When LaY3Rh3PtSbTe3 (Amm2) is calculated with r2SCAN+rVV10, the K_0 is 103 GPa. We ran r2SCAN+U on Nb6V3O11 (P-3m1) and found that its K_0 is 220 GPa. We ran r2SCAN+rVV10 on ordered Hg0.8Zn0.2Br2 (R-3m) and found that its K_0 is 22 GPa. When copper disulfide (Pa-3) is calculated with GGA-PBEsol, the K_0 is 94 GPa. Experimentally, it has a bulk modulus of 99 GPa (powder, synchrotron X-ray diffraction in a diamond anvil cell to 29.6 GPa). We ran r²SCAN on Li5Ni4AlTi2O12 (C2) and found that its K_0 is 164 GPa. When HfTa4AlGe2 (I4/mcm) is calculated with r²SCAN, the K_0 is 189 GPa. When claudetite I (arsenic trioxide) is calculated with r2SCAN+rVV10, the K_0 is 22 GPa. Experimentally, it has a bulk modulus of 21 GPa (synchrotron powder diffraction in helium to 30 GPa). We ran r²SCAN on RaFe2As2 (I4/mmm) and found that its K_0 is 59 GPa.